Simulation summary

formula; symmetry; theory; result; expt.
tetragonal HfBa2O4; I4/mmm, #139; HSE06; "calculated lowest direct bandgap 5.07 eV; calculated E_gap with SO coupling 4.85 eV; ρ 7.36 g/cm^3; decomposition energy ΔE_d (compound minus competing phases) -11 meV atom⁻¹"; -
rhombohedral PtCdO3; R-3, #148; HSE06; "calculated lowest direct bandgap 3.03 eV; calculated E_gap with SO coupling 2.87 eV; ρ 9.54 g/cm^3; decomposition energy ΔE_d (compound minus competing phases) 61 meV atom⁻¹"; -
beta-SnS; Cmcm; HSE06+D3; "calculated lowest direct bandgap 0.96 eV; calculated E_gap with SO coupling 0.30 eV; ρ 5.54 g/cm^3; decomposition energy ΔE_d (compound minus competing phases) 17 meV atom⁻¹"; "SnS (alpha-SnS, orthorhombic Pnma): smallest direct gap 1.39 eV (single crystal, 27 K, spectroscopic ellipsometry); SnS (orthorhombic, Pnma): band gap 1.09 eV (300 K, direct), density 5.2 g/cm³"
monoclinic vanadium sesquioxide; -; HSE06; "calculated lowest direct bandgap 2.15 eV; ρ 4.95 g/cm^3; decomposition energy ΔE_d (compound minus competing phases) 7 meV atom⁻¹"; "band gap 0.6 eV (at an unstated temperature); V2O3 (R-3c): density 4.84 g/cm³"
triclinic Ga18Mg11S36; P1, #1; HSE06; "calculated lowest direct bandgap 3.58 eV; calculated E_gap with SO coupling 3.52 eV; decomposition energy ΔE_d (compound minus competing phases) 40 meV atom⁻¹"; -
HgAs2; P-3m1; HSE06; calculated lowest direct bandgap 1.31 eV; -
rhombohedral W3ZrNiO12; R-3, #148; HSE06; "calculated lowest direct bandgap 5.03 eV; ρ 4.64 g/cm^3; decomposition energy ΔE_d (compound minus competing phases) -1 meV atom⁻¹"; -
Ba2CaBeO4; P21/c; HSE06; calculated lowest direct bandgap 4.56 eV; -
tetragonal Sr2AlPO8H4; I-4, #82; HSE06; calculated lowest direct bandgap 6.89 eV; -
monoclinic RbAsSe2; P21/c, #14; HSE06; "calculated lowest direct bandgap 2.25 eV; calculated E_gap with SO coupling 2.23 eV"; -
Cd2ZnSe3; Imm2; HSE06; "calculated lowest direct bandgap 1.65 eV; calculated E_gap with SO coupling 1.53 eV; ρ 5.42 g/cm^3; decomposition energy ΔE_d (compound minus competing phases) 8 meV atom⁻¹"; Cd2ZnSe3 (alloy, P63mc): band gap 1.99 eV (295 K, photoluminescence)
cubic InTlCl2; P213, #198; r2SCAN+rVV10; calculated lowest direct bandgap 1.86 eV; -
tetragonal Au2CuO4; I41/a, #88; r2SCAN+U+rVV10; calculated lowest direct bandgap 0.79 eV; -
AgAlSiO4; R3c; HSE06; "calculated lowest direct bandgap 4.21 eV; calculated E_gap with SO coupling 4.14 eV; ρ 2.95 g/cm^3; decomposition energy ΔE_d (compound minus competing phases) 10 meV atom⁻¹"; -
MgScGaTiO6; P2/m; r²SCAN; calculated lowest direct bandgap 3.50 eV; -
orthorhombic TiLa2Te4Se; Pnma, #62; HSE06; "calculated lowest direct bandgap 0.99 eV; calculated E_gap with SO coupling 0.75 eV"; -